{"compound": "Al8As5Sb3", "space_group": "Cm, No. 8", "method": "r2SCAN meta-GGA", "hole mass (harmonic mean over directions) [m_e]": 0.239}
{"compound": "h-boron nitride", "space_group": "P63/mmc, No. 194", "method": "DFT-LDA", "remark": "doubtful", "hole mass (harmonic mean over directions) [m_e]": 0.954}
{"compound": "Cs2TaNbO6", "space_group": "Pmm2", "system": "-1.2% biaxial strain in the (001) plane", "method": "r2SCAN meta-GGA", "remark": "doubtful", "hole mass (harmonic mean over directions) [m_e]": 1.573}
{"compound": "SnSi4Ge5", "space_group": "I-4", "system": "-0.5% uniaxial strain along [001]", "method": "optB86b-vdW", "hole mass (harmonic mean over directions) [m_e]": 0.164}
{"compound": "Ti3PbSr2O9", "space_group": "P4/mmm, No. 123", "system": "under 4 GPa pressure", "method": "LAK", "hole mass (harmonic mean over directions) [m_e]": 1.465}
{"compound": "lithium sulfide", "space_group": "Pn-3m, No. 224", "method": "WC", "hole mass (harmonic mean over directions) [m_e]": 2.788}
{"compound": "Hf2PbSrS6", "space_group": "Amm2, No. 38", "method": "r2SCAN meta-GGA", "hole mass (harmonic mean over directions) [m_e]": 0.420}
{"compound": "LiGaC", "space_group": "F-43m", "method": "BLYP", "hole mass (harmonic mean over directions) [m_e]": 0.245}
{"compound": "SnPbO2", "space_group": "Pma2, No. 28", "system": "under biaxial strain of +2% in the (001) plane, other dimensions fixed", "method": "rev-vdW-DF2", "hole mass (harmonic mean over directions) [m_e]": 1.279, "energy relative to the unstrained cell [meV/atom]": 3.627, "mean in-plane stress, positive in tension [GPa]": 1.752}
{"compound": "SnSi6C7", "space_group": "R3m", "system": "+2% biaxial strain in the (0001) plane, other dimensions held", "method": "DFT (PBEsol)", "hole mass (harmonic mean over directions) [m_e]": 0.619, "energy relative to the unstrained cell [meV/atom]": 14.20, "mean in-plane stress, positive in tension [GPa]": 9.902}
{"compound": "ZrHf3S3Se5", "space_group": "P3m1, No. 156", "system": "under biaxial strain of +3.6% in the (0001) plane, other dimensions fixed", "method": "PBE+D3(BJ)", "hole mass (harmonic mean over directions) [m_e]": 0.356, "energy relative to the unstrained cell [meV/atom]": 26.66, "mean in-plane stress, positive in tension [GPa]": 4.802}
{"compound": "LiH2OCl", "space_group": "Cmcm, No. 63", "system": "biaxially strained by +1.5% in the (100) plane", "method": "PBE+D3", "remark": "doubtful", "hole mass (harmonic mean over directions) [m_e]": 1.797}
{"compound": "BeY3PS4", "space_group": "P-43m", "method": "DFT (PBE)", "hole mass (harmonic mean over directions) [m_e]": 1.007, "shear modulus (Hill average) [GPa]": 33.92, "Young's modulus (Hill average) [GPa]": 88.43, "elastic constant C11 [GPa]": 105.9, "elastic constant C12 [GPa]": 59.63}
{"compound": "rutile tin dioxide", "space_group": "P42/mnm, No. 136", "system": "+2.25% [100]/[001] shear strain", "method": "DFT (PBEsol)", "hole mass (harmonic mean over directions) [m_e]": 1.378, "energy relative to the unstrained cell [meV/atom]": 1.724, "shear stress [GPa]": 2.001}
{"compound": "cubic perovskite cesium lead bromide", "method": "DFT (PBEsol)", "hole mass (harmonic mean over directions) [m_e]": 0.133, "measured": "CsPbBr3 (Pnma): hole mass = 0.26 m_e (angle-resolved photoelectron spectroscopy)"}
{"compound": "cubic perovskite CaHfO3", "space_group": "Pm-3m", "system": "at 6 GPa", "method": "DFT-LDA", "remark": "doubtful", "hole mass (harmonic mean over directions) [m_e]": 1.182}